First-principles data

## Ge7C (P3m1), neutral C vacancy, 32-atom cell
DFT (LDA) results
mean density of states in a window of roughly ±0.4 eV centred on E_F: 0.195 states/eV per atom

## CuTaO3 (R-3c, rhombohedral), (11-20) slab, 7.8 Å film
DFT-PBEsol results
IP: 5.71 eV

## In2GaAlN4 (I-42m, tetragonal), V_Ga^{×}, 32-atom cell
DFT-PBEsol results
total magnetic moment per cell: 0.998 μ_B
highest spin magnetic moment among all atomic sites: 0.170 μ_B

## tetragonal SrTiO3 (I4/mcm)
DFT-PBEsol results
bulk modulus K: 182 GPa
lab value: SrTiO3 (perovskite, cubic, Pm-3m): bulk modulus 172.03 GPa (298 K, isothermal, from single-crystal elastic constants, ultrasonic pulse)

## ZrTiCS (R3m, rhombohedral), (11-20) slab, 6.7 Å film
RPBE results
E_vac − E_F: 3.27 eV

## In2GaSe3 (Cm, monoclinic), 2D sheet, 1 layer
PBE+D3(BJ) results
E_vac − E_CBM: 4.25 eV

## BaRh2 (Fd-3m, cubic), La_Ba, 1 in 8
DFT (r2SCAN) results
mean density of states in a window of roughly ±0.4 eV centred on E_F: 0.970 states/eV per atom

## SrFCl (P6_3/mmc, hexagonal), (11-20) slab, 4.1 Å film
DFT-PBEsol results
IP: 7.60 eV

## zinc-blende GaN, (110) slab, 7.9 Å film
HSE06@PBE results
calculated band gap: 2.75 eV
lab value: bulk GaN (cubic, F-43m): band gap 3.3 eV

## GeSb (Fm-3m, cubic), (001) slab, 14.3 Å film
DFT-PBE results
remark: doubtful: it includes the strain energy of another functional's geometry
specific surface energy: 0.28 J m⁻²

## Sn2CGe (R3m, rhombohedral), (11-20) slab, 7.7 Å film
DFT (LDA) results
E_vac − E_CBM: 4.31 eV

## Bi4Sb2Te9 (P-1, triclinic), Ge_Sb, 1 in 4
vdW-DF-cx results
calculated largest energy gap near the Fermi level: 0.373 eV
calculated HOMO-LUMO energy gap ΔE_HL: 0.000 eV

## wolframite-type MnMoO4, Fe_Mn, 1 in 4
DFT (r2SCAN) results
remark: not the ground state
total magnetic moment per cell: 19 μ_B
highest spin magnetic moment among all atomic sites: 4.279 μ_B

## InGaO3 (P6_3/mmc, hexagonal), N_O (3-fold site), 1 in 18
DFT-PBEsol results
total magnetic moment per cell: 1 μ_B
highest spin magnetic moment among all atomic sites: 0.300 μ_B

## Sr3Zr2SnO9 (Cmmm, orthorhombic)
TPSS results
remark: doubtful: it includes the strain energy of another functional's geometry
formation energy: -2.99 eV per atom

## GaAlNAs (P3m1, trigonal), (11-20) slab, 5.4 Å film
LDA+SOC results
IP: 5.28 eV

## SiGe5N8 (R-3m)
DFT-PBE results
direction-averaged hole mass m_h (harmonic mean): 0.782 m0
Si3N4–Ge3N4 mixing energy (Fd-3m endmembers as reference): 2.157 meV/atom

## In2Ga2Se3Te (P3m1, trigonal), V_Se^{×} (site 2 of 3), 32-atom cell
PBE+D3(BJ) results
mean outward NN displacement Δr around the defect: 0.735 Å
maximum host-atom displacement: 0.756 Å

## FeRu (Fd-3m, cubic), (001) slab, 7.3 Å film
PET-OMat-S (machine-learned potential) results
remark: not the ground state
specific surface energy: 2.55 J m⁻²

## AlBN2 (P-4m2), neutral N vacancy, under -1.2% of biaxial strain in the (001) plane, 64-atom cell, from the pure elements
DFT (r2SCAN) results
remark: doubtful: it includes the strain energy of another functional's geometry
energy of formation: 4.53 eV

## ilmenite-type CaSnO3, Li_i^{×}, 30-atom cell
DFT-PBEsol results
maximum host-atom displacement: 0.167 Å

## Ga5AlP2As4 (Pm, monoclinic), Ge_As (site 2 of 4), 12.5% Ge
DFT-PBEsol results
a: 6.824 Å
unit-cell parameter b: 3.946 Å
cell parameter along the c axis: 9.738 Å
mean distance between the dopant and its 4 nearest neighbours: 2.418 Å
atomic volume change ΔΩ/Ω_0: 0.056 %

## CoNiSi4 (P4/mmm, tetragonal), (101) slab, 6.2 Å film
BLYP results
calculated band gap: 0.00 eV

## Pb3C2Ge (P3m1, trigonal)
PET-MAD-S 1.6 (machine-learned potential) results
volume per atom: 23.0 Å³ per atom

## TiNiTaCo6Al3 (Pmm2, orthorhombic)
MACE-MPA-0 (machine-learned potential) results
frequency of the highest optical mode at Γ in the computed cell: 352.2 cm^-1

## ZrNbCN (P4/mmm)
rSCAN results
mean density of states in a window of roughly ±0.2 eV centred on E_F: 0.359 states/eV per atom
⟨v_F⟩: 8.112 10⁵ m/s

## PdNiGe2 (Pmn2_1, orthorhombic), (100) slab, 7.1 Å film
DFT-PBEsol results
remark: doubtful: it includes the strain energy of another functional's geometry
specific surface energy: 1.44 J m⁻²

## MnAuZn2 (P4/mmm), (110) surface, 5.9 Å film
DFT-PBEsol results
specific surface energy: 1.45 J m⁻²

## ZrO2 (P42/nmc), (100) surface, 9.1 Å film
DFT-PBEsol results
IP: 5.13 eV

## ZnCd3Cl6Br2 (P3m1, trigonal)
PBE+D3(BJ) results
average high-frequency dielectric constant: 3.710

## MgZn2O3 (I-4m2, tetragonal), Cu_Mg, 1 in 5
DFT-PBE results
calculated largest energy gap near the Fermi level: 0.711 eV
calculated HOMO-LUMO energy gap ΔE_HL: 0.000 eV
lab value: MgZn2O3 (alloy, P63mc): band gap 3.99 eV (film, optical transmission)

## InGaAl2O6 (R3, rhombohedral)
DFT-PBEsol results
density ρ: 5.654 g/cc
avg. NN distance r_NN: 1.922 Å
a: 5.035 Å
cell parameter along the c axis: 13.43 Å
average bond length from In to its 6 closest atoms: 2.172 Å
average bond length from Ga to its 6 closest atoms: 2.009 Å